DFT results

cubic germylsodium in P213 by r2SCAN meta-GGA => density 1.96 g/cm³, energy of cohesion 2.43 eV atom⁻¹
MgZn2-type Na2Ba by r2SCAN meta-GGA => net magnetic moment μ 0.00 μ_B/atom
trigonal Na2MnN2 in P-3m1 by r2SCAN+rVV10 => density 3.12 g/cm³, energy of cohesion 3.30 eV atom⁻¹, density of states at the Fermi level 0.259 per eV per atom
orthorhombic LuBS3 in Pna21 by HSE06 hybrid DFT => calculated E_g^dir 3.32 eV
KZnCrO3 in R3m, start: HSE06 by DFT (HSE06) => energy gap E_g of the HSE06 starting point for one-shot GW 4.22 eV
monoclinic Ag9FeO10 in C2/m by r2SCAN+U => density 7.56 g/cm³, energy above the convex hull of competing phases 46 meV/atom, density of states at the Fermi level 0.13 per eV per atom
tetragonal Lu2YPt2 in P4/mbm by r2SCAN meta-GGA => atomic volume 22.6 A^3/atom
monoclinic K2Zn3(SeO3)4 in C2/c by r2SCAN+rVV10 => shear modulus of elasticity 13 GPa, elastic modulus (E) 36 GPa
LiScMgPt in F-43m by GGA-PBEsol => logarithmic average phonon frequency ω_log 15.4 meV, intrinsic London penetration depth 66 nm, clean-limit coherence length 463 nm, twice the first moment of the Eliashberg function α²F(ω) 245 meV²
cubic niobium carbide, compare: mixture by RPBE against the same mixture => RPBE formation energy with respect to the mixture of competing phases 33 meV/atom
Sr2FeO4 in I4/mmm by r2SCAN+rVV10 (remark: the magnetic order is undecided) => largest site-resolved magnetic moment 3.11 Bohr magnetons, magnetization 0.49 T, abs((N_↑ − N_↓)/(N_↑ + N_↓)) at E_F 34 %, energy gain of the FM state over the most stable alternative spin configuration 1 meV per magnetic atom; vs expt.: ordered moment 3.5 μB (for Fe, the largest in a cycloid that falls to 1.9 μB, at 1.8 K, by neutron diffraction, on a powder)
tetragonal MnRhSn in P4/nmm by r2SCAN meta-GGA => atomic volume 18.2 A^3/atom
rhombohedral LaIrH6 in R-3m by r2SCAN meta-GGA => ΔH_f -0.61 eV atom⁻¹
tetragonal CaBe(BH4)4 in P-4 by r2SCAN+rVV10 => density 1.01 g/cm³, energy of cohesion 3.35 eV atom⁻¹
cubic Cu5Fe3Se6Cl2 in I-43m by r2SCAN meta-GGA => ΔH_f -0.42 eV atom⁻¹
monoclinic bismuth manganite in Cc, double counting: following, kelvin: 600 by PBEsol+DMFT at 600 K, paramagnetic => calculated energy gap of the paramagnetic state from dynamical mean-field theory 0.5 eV, largest long-lived local moment of the paramagnet along a single axis from dynamical mean-field theory 3.9 Bohr magnetons, largest unscreened (instantaneous) local moment along one axis within DMFT 3.98 Bohr magnetons; vs expt.: BiMnO3 (monoclinic distorted perovskite, C2/c): band gap 0.9 eV (powder, soft X-ray emission and absorption)